DFT (PBEsol) gives the PbAl₂HfO₆ (112̄0) surface (space group P3̄m1) (film thickness 7.0 Å) (remark: doubtful: it includes the strain energy of another functional's geometry) a surface energy γ of 0.59 J/m2. HSE06 hybrid DFT gives the (100) surface of SnSiGe2 (space group C2/m) (20.5 Å film, hydrogen-capped) a calculated band-gap energy of 0.68 eV. r2SCAN meta-GGA gives a neutral missing C atom (next to 4 Ti and 2 W) in Ti₃WC₂ (space group Ima2) (24-atom simulation cell) a DOS within ~0.4 eV of EF of 0.616 states/eV per atom. DFT-LDA predicts that the hcp Mn (0001) surface (space group P6₃/mmc) (film thickness 12.0 Å) (remark: doubtful) has a DOS within ~0.2 eV of EF of 1.067 states/eV per atom. Experimentally, GaP (F-43m) has a band gap of 2.3 eV (p-type). HSE06 hybrid DFT gives zinc-blende GaP (space group F-43m) a calculated band-gap energy of 2.29 eV. DFT (PBEsol) predicts that Mn₂IrPt (space group C2/m) (remark: not the ground state) has an E_f of -0.15 eV per atom. In the lab, NiBr2 (R-3m) shows a = 3.71, c = 18.3 Å (CdCl2 type, 298 K). PBE+D3(BJ) predicts that NiBr₂ (space group R3̄m) has a lattice parameter a of 3.639 Å and a lattice constant c of 18.14 Å. PET-MAD-S 1.6 (machine-learned potential) gives NaScAg2P2 (space group P-62m) an E_f of -0.65 eV per atom. DFT (PBEsol) predicts that a neutral missing Zn atom in ordered ZnS₀.₅Se₀.₅ (space group P4̄m2) (32-atom simulation cell, with respect to the elemental phases) has an energy of formation of 3.50 eV. As measured, HfO2 (phase not stated) has a band gap of 5.8 eV (approximate). HSE06@PBE gives ferroelectric orthorhombic HfO₂ a calculated band-gap energy of 6.30 eV. PET-OMAD-S (machine-learned potential) gives ordered GeSe₀.₇₅S₀.₂₅ (space group Pm) (remark: doubtful: it includes the strain energy of another functional's geometry) an E_f of -0.24 eV per atom. HSE06 hybrid DFT predicts that a 2D sheet of MoS₂ (+1.2% in-plane biaxial strain) has a calculated largest energy gap near the Fermi level of 2.169 eV and a calculated energy gap between occupied and unoccupied states of 2.169 eV. AM05 predicts that MgAl₂TiO₆ (space group P3̄m1) has a calculated energy gap between occupied and unoccupied states of 0.023 eV. DFT-LDA predicts that a neutral missing Y atom (next to 1 S and 2 Se) in ordered Y₂Se₀.₅S₀.₅Te₂ (space group Imm2) (30-atom simulation cell, with respect to the elemental phases) has an energy of formation of 4.38 eV. Measurements on HfGe2 (Cmcm) find a volume of 18.03 Å³/atom (diffraction). r2SCAN meta-GGA predicts that C49 HfGe₂ has a volume of 17.7 Å^3/atom. DFT-LDA predicts that the Mg (0001) surface (space group R3̄m) (film thickness 20.8 Å) has a DOS within ~0.2 eV of EF of 0.427 states/eV per atom. DFT (PBEsol) predicts that Ti₂N₂O (space group Cc) has an E_f of -1.99 eV per atom. DFT (PBE) gives the ordered ZrPtGe₀.₅Si₀.₅ (112̄0) surface (space group R3m) (film thickness 6.5 Å) a surface energy γ of 1.91 J/m2. DFT (PBE) gives Y₃GaO₆ (space group R3) a compression modulus of 140 GPa. rev-vdW-DF2 predicts that a sheet of CuSnO2 (space group P4mm) (2 layers) (remark: doubtful) has a cleaving energy of 0.28 J/m2. DFT (PBE) predicts that substitutional Cd on the Al site in CuZn₂AlSe₄ (space group I4̄2m) (site fraction 1/4) has a substitution energy E_sub of 1.38 eV. DFT (PBE) predicts that substitutional Sb on the Ge site (site 1 of 3) in ordered Ge₀.₃Si₀.₇ (space group Cm) (site fraction 1/9) has a substitution energy E_sub of 0.93 eV. In experiments on IrGe (Pnma), the volume is 15.37 Å³/atom (diffraction). r2SCAN meta-GGA gives IrGe (space group Pnma) a volume of 15.7 Å^3/atom. r2SCAN meta-GGA gives the Hf₂ZrC₃ (001) surface (space group Immm) (film thickness 9.8 Å) a DOS within ~0.2 eV of EF of 0.298 states/eV per atom.